Simulation summary

Q: What does LDA give for Mo2S3Se (P2/m, #10) (remark: doubtful: it includes the strain energy of another functional's geometry)?
A: The energy relative to the Pmm2 order is -1.589 meV/atom.

Task: estimate the PBEsol result for CrCuRbN2 (P-4m2, #115).
Answer: net magnetic moment 0.39 μB per atom

Q: What does PBE+D3(BJ) give for iridium ditelluride (P-3m1, #164) (uniaxially strained by +2.25% along [11-20])?
A: The lattice constant a is 3.928 Å, the lattice constant c is 5.261 Å, the density is 10.40 g/cm³, the mean distance to the nearest neighbour is 2.658 Å, the shortest distance from Ir to its first shell of neighbours is 2.658 Å and the longest distance from Ir to its first shell of neighbours is 2.663 Å.
In experiments on unstrained IrTe2 (P-3m1), a = 3.94, c = 5.406 Å (single crystal, 300 K, single-crystal X-ray diffraction) and the density is 10.3 g/cm³ (X-ray density).

Task: estimate the r2SCAN result for aluminum antimonide (I-4m2, #119).
Answer: density of states within about 0.2 eV of the Fermi level 0.361 states/eV per atom and mean Fermi velocity 12.23 10⁵ m/s

Task: estimate the HSE06 result for tin monoxide (P6_3mc, #186).
Answer: theoretical band gap 1.55 eV
Experiment gives SnO (P4/nmm) a band gap of 0.7 eV (indirect, approximate).

Q: What does PBE+D3 give for bct indium?
A: The elastic constant C13 is 36.88 GPa, the elastic constant C33 is 43.14 GPa, the elastic constant C44 is 10.24 GPa, the Poisson's ratio (Hill average) is 0.444, the longitudinal speed of sound in a polycrystal is 2.518 km/s and the transverse speed of sound in a polycrystal is 0.802 km/s.
Experimentally, it has a C13 of 41.5 GPa (body-centered tetragonal, single crystal, 298 K, adiabatic), a C33 of 44.3 GPa (tetragonal, single crystal, 300 K, adiabatic), a C44 of 6.51 GPa (tetragonal, single crystal, 300 K, adiabatic), a Poisson's ratio of 0.45 (cast), a longitudinal speed of sound of 2460 m/s (tetragonal, 293 K) and a transverse speed of sound of 710 m/s (A6 (tetragonal)).

Q: What does PBE give for Al8CoY2 (P4/mmm, #123) (P = 5 GPa)?
A: The density of states within about 0.4 eV of the Fermi level is 0.312 states/eV per atom.

Task: estimate the RPBE result for HgCdSe2 (P-4m2, #115) (remark: without LO-TO splitting).
Answer: highest zone-center phonon frequency 156 cm⁻¹

Q: What does PBEsol give for Ti6Ni7Ga16 (Fm-3m) (at 1.5 GPa)?
A: The lattice constant a is 11.67 Å, the density is 7.579 g/cm³, the mean distance to the nearest neighbour is 2.463 Å, the shortest distance from Ni to its first shell of neighbours is 2.403 Å, the longest distance from Ni to its first shell of neighbours is 2.542 Å and the change in volume is -1.050 %.

Task: estimate the PBEsol result for Ag3CuPd2Sn2 (Pm).
Answer: lattice constant a 4.851 Å, lattice constant b 4.590 Å, lattice constant c 5.934 Å, density 10.52 g/cm³, mean distance to the nearest neighbour 2.765 Å and β of the conventional cell 90.28 °

Task: estimate the PET-OMAD-S (machine-learned potential) result for ZnHgSSe (R3m, #160) (uniaxially strained by -1.2% along [0001]) (remark: without LO-TO splitting).
Answer: highest zone-center phonon frequency 273 cm⁻¹

Q: What does TPSS give for Sn2SSe (R-3m, #166)?
A: The volume is 26.0 Å³ per atom.

Task: estimate the PET-MAD-S 1.6 (machine-learned potential) result for Sb4GaVSe10 (Cm, #8) (remark: without LO-TO splitting).
Answer: highest zone-center phonon frequency 343 cm⁻¹

Q: What does PBE give for ZnMn3N (Pm-3m, #221) (remark: not the ground state)?
A: The lowest optical phonon at the zone centre (negative if imaginary) is 157.3 cm⁻¹.

Q: What does PBEsol give for FeMn2Te3 (R-3c, #167) (+3% (0001) biaxial strain) (remark: doubtful)?
A: The density of states within about 0.4 eV of the Fermi level is 1.023 states/eV per atom, the spin polarisation near the Fermi level is -37.15 % and the energy relative to the unstrained cell is 10.66 meV/atom.

Task: estimate the PBE result for Pb2Cs2Cl3I3 (Pmm2, #25).
Answer: hole mass (harmonic mean over directions) 0.262 m_e